compound  symmetry  case  functional  result  experiment
KNdO2  R-3m  -  DFT-r2SCAN  formation energy -2.85 eV/atom  -
MoIrPtAl7  #107  -  DFT-r2SCAN  largest atomic moment 0.81 μB; magnetisation 0.07 T; size of the spin polarisation at Fermi level 1 %; lead of parallel spins over the best other order 9 meV per magnetic atom  -
TaBr2F2  #14  -  r2SCAN+rVV10  formation energy -2.06 eV/atom  -
Ba3Al2Si3  #189  -  DFT-r2SCAN  calculated band gap 0.00 eV  -
Na2NiTiO4  #51  -  r2SCAN+U  formation energy -2.29 eV/atom  -
AgAlSiS4  #7  -  DFT-PBE  volume 22.5 Å³/atom  -
K2NaInBi2  #72  start: r²SCAN  GW (G0W0 from r2SCAN)  calculated band gap 0.84 eV  -
CsDyCdSe3  #63  -  DFT-r2SCAN  formation energy -1.61 eV/atom  -
CsBa2IO6  #129  -  DFT-PBE  volume 18.0 Å³/atom  -
Na3PO4 (tribasic sodium phosphate)  #225  -  DFT-HSE06  calculated least direct gap 3.48 eV  -
ZrTi2  #194  -  DFT-PBE  density 5.30 g/cm³; cohesive energy 5.46 eV/atom; states at Fermi level 1.84 per eV per atom  -
Cu3BO3 (copper(I) borate)  #155  -  DFT-r2SCAN  net magnetic moment 0.00 μB/atom  -
Cs2SrF4  #139  -  DFT-r2SCAN  formation energy -3.43 eV/atom  -
SrLaPtH5  #187  -  DFT-r2SCAN  density 6.08 g/cm³; energy above competing phases 103 meV/atom; cohesive energy 3.51 eV/atom  -
Ti2HgN  #194  -  DFT-r2SCAN  formation energy -1.14 eV/atom  -
Cs2NiCrCl6  #12  -  r2SCAN+U  formation energy -1.69 eV/atom  -
LiF·3H2O  #182  -  evGW0  calculated band gap 10.26 eV  -
CaMgIr4B4  #22  -  DFT-r2SCAN  shear modulus 56 GPa; Young's modulus 152 GPa  -
Pt5SbTe3Se  #160  -  a Pourbaix diagram (r2SCAN, with tabulated energies of ions and oxides)  share of its atoms other than O and H that dissolve or leave as gas at pH 1 and 0.8 V 40 %; volume of the solids with oxygen that it turns into at pH 1 and 0.8 V, over its own 0.2; driving force to decompose in water at pH 1 and 0.8 V 0.42 eV per atom  -
Lu3Mn2CoSi3  P4/nmm  -  DFT-r2SCAN  net magnetic moment 0.00 μB/atom  -
RuSiS  #14  -  DFT-r2SCAN  formation energy -0.52 eV/atom  -
KNaAs2Te2O12  P312  -  r2SCAN+rVV10  formation energy -1.45 eV/atom  -
Rb2OsO4  #189  -  DFT-HSE06  largest atomic moment 0.72 μB; magnetisation 0.00 T  -
rock-salt BaSe  Fm-3m  -  DFT-HSE06  calculated least direct gap 3.04 eV  smallest direct gap 3.66 eV (NaCl structure, 2 K, at X)